Calculated properties

RbI₂ [I4/mmm] was studied in r²SCAN+rVV10 (remark: without LO-TO splitting), where its highest phonon wavenumber at q = 0 (without LO–TO splitting) equals 160 cm⁻¹.
Within r²SCAN+rVV10, Ca₂PI [R3̄m] (remark: without LO-TO splitting) is found to have a highest phonon wavenumber at q = 0 (without LO–TO splitting) of 260 cm⁻¹.
Within r²SCAN+rVV10, Cd2Sn2SbP3 [C2] (remark: without LO-TO splitting) is found to have a highest phonon wavenumber at q = 0 (without LO–TO splitting) of 334 cm⁻¹.
MnGeO [Imm2] was studied in r2SCAN (remark: without LO-TO splitting), where its highest phonon wavenumber at q = 0 (without LO–TO splitting) equals 509 cm⁻¹.
Within r2SCAN, LaSiF₇ [P2₁/c] (remark: without LO-TO splitting) is found to have a highest phonon wavenumber at q = 0 (without LO–TO splitting) of 841 cm⁻¹.
Experimentally, Lu2O3 (Ia-3) has a highest zone-centre phonon of 612 cm⁻¹ (Raman). Lu₂O₃ (lutetia) [R3̄c] was studied in r2SCAN (remark: without LO-TO splitting), where its highest phonon wavenumber at q = 0 (without LO–TO splitting) equals 615 cm⁻¹.
Sr₂LaRhO₆ [P2₁/c] was studied in r2SCAN (remark: has imaginary modes; without LO-TO splitting), where its highest phonon wavenumber at q = 0 (without LO–TO splitting) equals 689 cm⁻¹.
Experimentally, K2ReF6 (P-3m1) has a highest zone-centre phonon of 624 cm⁻¹ (295 K, Raman spectroscopy). Within r2SCAN, K2ReF6 [P-3m1] (remark: without LO-TO splitting) is found to have a highest phonon wavenumber at q = 0 (without LO–TO splitting) of 617 cm⁻¹.
ScB₄ [P4/mbm] was studied in r2SCAN (remark: without LO-TO splitting), where its highest phonon wavenumber at q = 0 (without LO–TO splitting) equals 1371 cm⁻¹.
SrGa₂O₄ (strontium gallate) [Ama2] was studied in r2SCAN (remark: has imaginary modes; without LO-TO splitting), where its highest phonon wavenumber at q = 0 (without LO–TO splitting) equals 787 cm⁻¹.
SrNiIn₄ [Cmcm] was studied in r2SCAN (remark: without LO-TO splitting), where its highest phonon wavenumber at q = 0 (without LO–TO splitting) equals 204 cm⁻¹.
Zn₂P₂S₇ [C2] was studied in r2SCAN (remark: without LO-TO splitting), where its highest phonon wavenumber at q = 0 (without LO–TO splitting) equals 602 cm⁻¹.
hexagonal antiperovskite Ba₃BiN was studied in r²SCAN+rVV10 (remark: without LO-TO splitting), where its highest phonon wavenumber at q = 0 (without LO–TO splitting) equals 447 cm⁻¹.
Within r2SCAN, Sc₃Ga₅O₁₂ [Ia3̄d] (remark: without LO-TO splitting) is found to have a highest phonon wavenumber at q = 0 (without LO–TO splitting) of 795 cm⁻¹.
Am₄OBr₆ [P6₃mc] was studied in r²SCAN+rVV10 (remark: without LO-TO splitting), where its highest phonon wavenumber at q = 0 (without LO–TO splitting) equals 346 cm⁻¹.
ZnSnSbAs [Cc] was studied in r²SCAN+rVV10 (remark: without LO-TO splitting), where its highest phonon wavenumber at q = 0 (without LO–TO splitting) equals 237 cm⁻¹.
BiCuO₂ [P2₁/m] was studied in r²SCAN+rVV10 (remark: without LO-TO splitting), where its highest phonon wavenumber at q = 0 (without LO–TO splitting) equals 648 cm⁻¹.
Within r2SCAN, NH₄B₃O₅ [C2/c] (remark: without LO-TO splitting) is found to have a highest phonon wavenumber at q = 0 (without LO–TO splitting) of 3463 cm⁻¹.
Cu2ZnGeSe4 [I-4] was studied in r2SCAN (remark: without LO-TO splitting), where its highest phonon wavenumber at q = 0 (without LO–TO splitting) equals 256 cm⁻¹.
Y₂(CO₃)₂(C₂O₄)·2H₂O [Cmcm] was studied in r²SCAN+rVV10 (remark: has imaginary modes; without LO-TO splitting), where its highest phonon wavenumber at q = 0 (without LO–TO splitting) equals 3531 cm⁻¹.
Measurements on In2O3 (cubic bixbyite, Ia-3) find a highest zone-centre phonon of 628 cm⁻¹ (powder, 300 K, Raman scattering). Rh2O3(II)-type indium(III) oxide was studied in r2SCAN (remark: without LO-TO splitting), where its highest phonon wavenumber at q = 0 (without LO–TO splitting) equals 618 cm⁻¹.
Within r²SCAN+rVV10, NaAg3HfSe4 [P-43m] (remark: without LO-TO splitting) is found to have a highest phonon wavenumber at q = 0 (without LO–TO splitting) of 240 cm⁻¹.
Within r2SCAN, Sr2YNbO6 [P21/c] (remark: without LO-TO splitting) is found to have a highest phonon wavenumber at q = 0 (without LO–TO splitting) of 780 cm⁻¹.
KAu₂O₄ [I4₁/a] was studied in r2SCAN (remark: without LO-TO splitting), where its highest phonon wavenumber at q = 0 (without LO–TO splitting) equals 673 cm⁻¹.
Within r²SCAN+rVV10, Ba₂Cd₂Sb₃ [C2/m] (remark: without LO-TO splitting) is found to have a highest phonon wavenumber at q = 0 (without LO–TO splitting) of 177 cm⁻¹.
InCr(BO₃)₂ [R3̄] was studied in r²SCAN+U (remark: without LO-TO splitting), where its highest phonon wavenumber at q = 0 (without LO–TO splitting) equals 1253 cm⁻¹.
EuClF (europium fluorochloride) [P4/nmm] was studied in r2SCAN (remark: without LO-TO splitting), where its highest phonon wavenumber at q = 0 (without LO–TO splitting) equals 314 cm⁻¹.
TmAgTe2 [P-3m1] was studied in r²SCAN+rVV10 (remark: without LO-TO splitting), where its highest phonon wavenumber at q = 0 (without LO–TO splitting) equals 145 cm⁻¹.
SrAg₂ScF₈ [P1̄] was studied in r2SCAN (remark: has imaginary modes; without LO-TO splitting), where its highest phonon wavenumber at q = 0 (without LO–TO splitting) equals 481 cm⁻¹.
Within r2SCAN, LaBiO₂S [P2₁/m] (remark: without LO-TO splitting) is found to have a highest phonon wavenumber at q = 0 (without LO–TO splitting) of 461 cm⁻¹.
Ag₂PtF₆ [R3̄] was studied in r²SCAN+rVV10 (remark: without LO-TO splitting), where its highest phonon wavenumber at q = 0 (without LO–TO splitting) equals 576 cm⁻¹.
CsUF6 [R-3] was studied in r²SCAN+U (remark: without LO-TO splitting), where its highest phonon wavenumber at q = 0 (without LO–TO splitting) equals 596 cm⁻¹.